In experiments on YTaO4 (P2/c), the formation enthalpy is -2067 kJ/mol (M' monoclinic, powder, 298 K, oxide melt solution calorimetry with literature oxide enthalpies). We ran DFT-PBEsol on M'-YTaO4 (space group P2/c) and found that its formation energy is -3.37 eV/atom.
Experiment gives SiO2 (amorphous) an ionisation energy of 9.4 eV. When a (010)-oriented surface of monoclinic silica (space group Cc) (12.8 Å film) is calculated with HSE06@PBE, the ionization potential is 7.66 eV.
We ran r²SCAN+D3(BJ) on an antimony substitutional on tellurium (next to 4 Cd) in trigonal magnesium cadmium zinc telluride MgCdZnTe3 (space group P3m1) (1 in 18) (remark: doubtful: the moment doesn't fit the electron count, so bands are partly filled on this k-mesh) and found that its net spin moment of the cell is 0.556 μB and its largest spin moment on one atom is 0.104 μB.
We ran DFT (r2SCAN) on the (100) surface of In2GaAs2Sb (space group Imm2) (8.6 Å film) and found that its mean distance to the nearest neighbour is 2.548 Å, its distance between the film's outermost nuclei is 7.243 Å and its shortest distance between two atoms is 2.422 Å.
When a 2D slab of hexagonal In2SeS (space group P6_3mc) (3 layers) is calculated with r²SCAN+D3(BJ), the hole mass (harmonic mean over directions) is 4.153 m_e.
When a (010)-oriented slab of Pd-Au-Sn compound PdAuSn8 (about 12 Å thick (on the ordered crystal's own axes), with Bi for the outermost Sn) is calculated with DFT-PBEsol, the work function is 3.98 eV.
When neutral hydrogen in an interstitial position in trigonal Cs3SbAsI9 (space group P3m1) (28-atom cell) is calculated with DFT (r2SCAN) (remark: doubtful), the net spin moment of the cell is 0.333 μB and the largest spin moment on one atom is 0.087 μB.
When Bi substituting for La in orthorhombic LaScO3 (space group Pnma) (1 in 8) is calculated with DFT-PBE (remark: doubtful: it includes the strain energy of another functional's geometry), the substitution energy is 6.17 eV.